First-principles data

With r2SCAN, we obtain for K2Ga2As2O7 (P-3m1) an atomic volume of 17.3 Å³ per atom.
With r2SCAN, we obtain for Li3Mn2TiS6 (C2/m) an atomic volume of 16.5 Å³ per atom.
Calculations on LaNiRuSi2 (I-4m2) with r2SCAN yield an atomic volume of 17.1 Å³ per atom.
With r2SCAN, we obtain for La6Al2CO (No. 225) an atomic volume of 27.0 Å³ per atom.
With r2SCAN, we obtain for HfCu (P4mm) an atomic volume of 16.7 Å³ per atom.
With r2SCAN, we obtain for CaLa2Ru (No. 160) an atomic volume of 35.9 Å³ per atom.
With r2SCAN+rVV10, we obtain for C13H28N2O13 (No. 1) an atomic volume of 7.8 Å³ per atom.
With r2SCAN, we obtain for Mg2Pt5B (No. 107) an atomic volume of 15.8 Å³ per atom.
Calculations on Ni6SnTe2 (No. 107) with r2SCAN yield an atomic volume of 15.1 Å³ per atom.
Calculations on NpPt6B2 (No. 191) with r2SCAN yield an atomic volume of 16.6 Å³ per atom.
With r2SCAN, we obtain for rutile-like Mn(dca)2 an atomic volume of 15.5 Å³ per atom. When it is measured, the volume is 15.27 Å³/atom (123 K, diffraction).
Calculations on Ba2SrAu6 (No. 191) with r2SCAN yield an atomic volume of 27.5 Å³ per atom.
With r2SCAN, we obtain for Rh2CuInB (No. 123) an atomic volume of 13.5 Å³ per atom.
Calculations on Ni5Ge (No. 65) with r2SCAN yield an atomic volume of 10.9 Å³ per atom.
Calculations on CeGdS2 (No. 166) with r2SCAN yield an atomic volume of 23.1 Å³ per atom.
With r2SCAN+rVV10, we obtain for C12H11N2O8V (P21/m) an atomic volume of 9.8 Å³ per atom.
Calculations on Ca2NiRh2 (Immm) with r2SCAN yield an atomic volume of 19.4 Å³ per atom.
Calculations on HfVSb (I4/mmm) with r2SCAN yield an atomic volume of 19.3 Å³ per atom.
Calculations on Ti3VAl2C2 (P3m1) with r2SCAN yield an atomic volume of 13.3 Å³ per atom.
Calculations on Ba3Ir4Ga4 (No. 217) with r2SCAN yield an atomic volume of 22.4 Å³ per atom.
With r2SCAN+rVV10, we obtain for Cs2AgSe6 (No. 2) an atomic volume of 33.0 Å³ per atom.
With r2SCAN+rVV10, we obtain for RbAtCl4 (No. 140) an atomic volume of 34.0 Å³ per atom.
Calculations on K4Co3F12 (C2/m) with r2SCAN+U yield an atomic volume of 13.6 Å³ per atom.
Calculations on Al2Se2ICl (Cm) with r2SCAN+rVV10 yield an atomic volume of 29.6 Å³ per atom.
With r2SCAN, we obtain for Ca2Ag2Ge (C2/m) an atomic volume of 24.1 Å³ per atom.
Calculations on YHIBr (No. 160) with r2SCAN+rVV10 yield an atomic volume of 24.3 Å³ per atom.
Calculations on ZrOSe (No. 129) with r2SCAN yield an atomic volume of 15.0 Å³ per atom.
With r2SCAN, we obtain for AcAgCr2O8 (No. 164) an atomic volume of 16.5 Å³ per atom.
Calculations on PdGeTeO6 (P-31c) with r2SCAN yield an atomic volume of 11.4 Å³ per atom.
Calculations on SrZnPBr (No. 166) with r2SCAN+rVV10 yield an atomic volume of 25.6 Å³ per atom.
With r2SCAN+rVV10, we obtain for Cs2CaSnBr6 (Fm-3m) an atomic volume of 37.8 Å³ per atom.
Calculations on Pd7BiAs2 (No. 139) with r2SCAN yield an atomic volume of 17.0 Å³ per atom.